First-principles data

DFT (r2SCAN) gives Co1 P1 W1 (space group Pnma, #62) a volume of 12.0 Å³/atom.
DFT-PBEsol gives Al1 B1 Ga1 Sb3 (space group P3m1, #156) a volume of 25.2 Å³/atom.
DFT (r2SCAN) gives Ce1 Ir5 (space group P6/mmm, #191) (external pressure of 10 GPa) a volume of 16.7 Å³/atom. In experiments on Ce1 Ir5 (P6/mmm) at ambient pressure, the volume is 17.43 Å³/atom (diffraction).
DFT (r2SCAN) predicts that Be2 S4 Se1 Zn3 (space group R3m, #160) has a volume of 18.1 Å³/atom.
PET-OMAD-S (machine-learned potential) gives Li7 O6 Ta1 (space group R3, #146) a volume of 9.2 Å³/atom.
DFT-PBE gives As2 B1 Sc1 (space group Cm, #8) a volume of 17.5 Å³/atom.
PET-MAD-S 1.6 (machine-learned potential) gives Al1 As1 In2 Sb2 (space group I4̄m2, #119) a volume of 30.9 Å³/atom.
PET-OMat-S (machine-learned potential) predicts that Ge4 Ni3 Pd1 (space group Pm, #6) (external pressure of 6 GPa) has a volume of 13.8 Å³/atom.
DFT-PBEsol gives AgLiO (space group P4/mmm) (at 2.5 GPa) a volume of 11.4 Å³/atom.
DFT-PBE predicts that α-GaPO₄ (space group P3₁21, #152) has a volume of 13.5 Å³/atom. Measurements on GaPO4 (P3121) find a volume of 12.60 Å³/atom (173 K, diffraction).
DFT-PBE predicts that Au1 Ge1 Li2 (space group F4̄3m, #216) (external pressure of 1.5 GPa) has a volume of 15.0 Å³/atom. Measurements on Au1 Ge1 Li2 (F-43m) at ambient pressure find a volume of 14.68 Å³/atom (diffraction).
PET-OMAD-S (machine-learned potential) predicts that rock-salt LaS (space group Fm3̄m, #225) (external pressure of 1 GPa) has a volume of 24.4 Å³/atom. Experiment gives LaS (Fm-3m) at ambient pressure a volume of 24.24 Å³/atom (diffraction).
DFT-PBEsol gives Te5 Tl2 (space group I4/m, #87) a volume of 33.5 Å³/atom.
SevenNet-l3i5 (machine-learned potential) gives Hf3TiS8 (space group I-42m) a volume of 20.3 Å³/atom.
MACE-MPA-0 (machine-learned potential) gives B1 Fe1 Ni1 (space group Amm2, #38) a volume of 9.0 Å³/atom.
DFT-PBEsol predicts that ordered ThSbTe₀.₅Se₀.₅ (space group P2₁/m, #11) (external pressure of 3 GPa) has a volume of 26.4 Å³/atom.
PET-OMat-S (machine-learned potential) gives wurtzite Si₀.₅Ge₀.₅ a volume of 21.9 Å³/atom.
MACE-MPA-0 (machine-learned potential) predicts that Co8Si3Ge (space group Pm) has a volume of 10.9 Å³/atom.
PET-MAD-S 1.6 (machine-learned potential) predicts that IrRh (space group Pmmm) (-1.5% uniaxial strain along [001]) has a volume of 13.9 Å³/atom.
PBE+U gives B4 Co4 Gd1 Y1 (space group P4/mmm, #123) a volume of 12.0 Å³/atom.
GFN1-xTB (tight binding) predicts that Al7 As2 N2 P3 (space group Cm, #8) (external pressure of 6 GPa) has a volume of 17.0 Å³/atom.
PBE+D3(BJ) gives Ag1 As1 Ba1 (space group P6₃/mmc, #194) a volume of 27.0 Å³/atom. Measurements on Ag1 As1 Ba1 (P63/mmc) find a volume of 27.32 Å³/atom (diffraction).
GFN1-xTB (tight binding) predicts that Se2 Zr1 (space group Fm3̄m, #225) has a volume of 23.2 Å³/atom.
DFT (r2SCAN) gives WPb2 (space group P6222) a volume of 21.9 Å³/atom.
DFT (LDA) gives Sm-type Li a volume of 18.9 Å³/atom. In the lab, it shows a volume of 21.06 Å³/atom (20 K, diffraction).
DFT-PBEsol predicts that Sc4YInN6 (space group C2/m) has a volume of 12.0 Å³/atom.
DFT (LDA) gives ordered InAs₀.₂Sb₀.₈ (space group P4/mmm, #123) a volume of 24.4 Å³/atom.
DFT-PBE predicts that Ag5CuSn2 (space group Pmm2) (-0.75% uniaxial strain along [100]) has a volume of 18.8 Å³/atom.
DFT-PBEsol gives Fe2 Ni5 (space group R3̄m, #166) a volume of 10.6 Å³/atom.
DFT-PBE gives Ca4 Fe1 Sc1 (space group Pnma, #62) a volume of 31.9 Å³/atom.
MACE-MPA-0 (machine-learned potential) predicts that Ag1 Cl6 Cs2 Sb1 (space group P4/mmm, #123) (external pressure of 6 GPa) has a volume of 27.5 Å³/atom. Experiment gives Ag1 Cl6 Cs2 Sb1 (Fm-3m) at ambient pressure a volume of 30.32 Å³/atom (213 K, diffraction).
TPSS predicts that δ-HAlO₂ (space group Pmn2₁, #31) (external pressure of 10 GPa) has a volume of 6.8 Å³/atom. In the lab, HAlO2 (Pmn21) at ambient pressure shows a volume of 7.05 Å³/atom (diffraction).